PBE+D3(BJ) predicts that orthorhombic O6Sn5Zn [Pmm2, orthorhombic] (remark: without LO-TO splitting) has a highest phonon wavenumber at q = 0 (without LO–TO splitting) of 534 1/cm.
r2SCAN meta-GGA predicts that the (010) surface of InGa2Al2As5 [Cm] (8.2 Å film) has an IP of 5.39 eV.
DFT-LDA predicts that monoclinic HfPtS4 [P2/m, monoclinic] (remark: doubtful: the cell's symmetry or starting geometry may have kept it from a lower structure) has a calculated direct gap Eg,dir of 0.802 eV.
DFT (PBEsol) gives Ba4Mg2In2SiGe3 [Fmm2] an average distance d_avg from Si to the 3 nearest atoms of 2.608 Å.
DFT (PBEsol) predicts that tetragonal ordered Ge0.75Si0.25 [P-4m2, tetragonal] has a formation energy from the elements of 0.02 eV/atom.
r2SCAN+rVV10 predicts that cubic PRu2 [Fm-3m, cubic] has a DOS near EF (about ±0.2 eV) of 1.231 states/eV per atom and a Fermi-surface average of vF of 4.949 10⁵ m/s.
DFT (PBEsol) gives tetragonal CaF2 [I4/mmm, tetragonal] (ε_biaxial = +1%, strain plane (001)) a calculated width of the largest electronic gap close to EF of 6.786 eV and a calculated ε(lowest unoccupied) − ε(highest occupied) of 6.786 eV. Experiment gives unstrained CaF2 (Fm-3m) a band gap of 12.0 eV (298 K).
r2SCAN meta-GGA predicts that Si(C) in hexagonal CCrMoN [P-6m2, hexagonal] (1 out of 8) has a DOS near EF (about ±0.4 eV) of 0.426 states/eV per atom.
PET-OMAD-S (machine-learned potential) predicts that GaAlNP [Pmc21] has a mean atomic volume of 15.0 Å^3/atom.
DFT (PBE) gives the (1 1 0) face of tetragonal ordered Hf0.5Zr0.5N [P4/mmm, tetragonal] (6.8 Å thick layer) an E_vac − EF of 2.30 eV.
DFT (PBE) gives hexagonal CCs2GeS [P-6m2, hexagonal] (remark: doubtful) a DOS near EF (about ±0.2 eV) of 0.610 states/eV per atom.
optB88-vdW predicts that an atomically thin sheet of rhombohedral GeSb2SeTe3 [R3m, rhombohedral] (1-layer slab) has a calculated band gap Eg of 0.23 eV.
rev-vdW-DF2 predicts that monoclinic ordered GeS0.5Se0.5 [P2_1/m, monoclinic] has a calculated band gap Eg of 0.92 eV. When GeS0.5Se0.5 (alloy, Pnma) is measured, the band gap is 1.38 eV (polarised absorption and photoreflectance).
PBE+D3(BJ) gives In2GaB3N3P3 [P31m] (remark: doubtful: it includes the strain energy of another functional's geometry) a formation energy from the elements of -0.27 eV/atom.
DFT-LDA gives fcc Ni a DOS near EF (about ±0.4 eV) of 1.508 states/eV per atom, a spin polarization P close to the Fermi level of -62.01 % and a maximum local spin moment of 0.653 Bohr magnetons. Experiment gives it an ordered moment of 0.62 μB (for Ni, neutron scattering).
DFT (PBE) predicts that monoclinic ordered MoSi0.5Ge0.5 [P2_1, monoclinic] has an a of 4.941 Å, a cell length b of 4.935 Å, a unit cell dimension c of 4.942 Å, a ρ of 8.065 g/cc, a ⟨dNN⟩ of 2.474 Å and a β (conventional cell) of 90.75 degrees.
DFT-LDA predicts that Cl substituting for S in TaWSSe3 [P3m1] (1 in 4) has a DOS near EF (about ±0.4 eV) of 0.275 states/eV per atom.
DFT-LDA gives the (0001) surface of Hf3Sb [P63/mmc] (10.3 Å film) (remark: doubtful: it includes the strain energy of another functional's geometry) a surface energy σ of 1.40 J m-2.
PBE+SOC predicts that rock-salt CHf [Fm-3m, cubic] has a DOS near EF (about ±0.2 eV) of 0.134 states/eV per atom.
DFT (PBEsol) gives the (11-20) face of rhombohedral ordered ZnS0.6Se0.4 [R3m, rhombohedral] (7.7 Å thick layer) a CBM depth below vacuum of 3.62 eV.
r2SCAN+rVV10 gives an atomically thin sheet of orthorhombic Br2Pb [Cmce, orthorhombic] (3-layer stack) an IP of 7.14 eV.
DFT (PBE) gives orthorhombic Al2Ga2N6ScY [Pmm2, orthorhombic] an average distance d_avg from Al to the 6 nearest atoms of 2.133 Å.
DFT (PBEsol) predicts that K [Im-3m] has a DOS near EF (about ±0.4 eV) of 0.759 states/eV per atom, a G_VRH of 1.30 GPa, a Young's modulus E in the Hill approximation of 3.49 GPa, a second-order elastic constant C11 of 4.19 GPa, a second-order elastic constant C12 of 3.48 GPa and a second-order elastic constant C44 of 2.86 GPa. When it is measured, the shear modulus is 1.3 GPa (bcc), the Young's modulus is 3.6 GPa (bcc), the C11 is 4.16 GPa (6 K), the C12 is 3.15 GPa (single crystal) and the C44 is 1.88 GPa (single crystal, 298 K, adiabatic).
DFT (PBEsol) gives the (1 0 0) face of monoclinic HfLi2O3 [C2/m, monoclinic] (14.0 Å thick layer) a CBM depth below vacuum of 2.01 eV.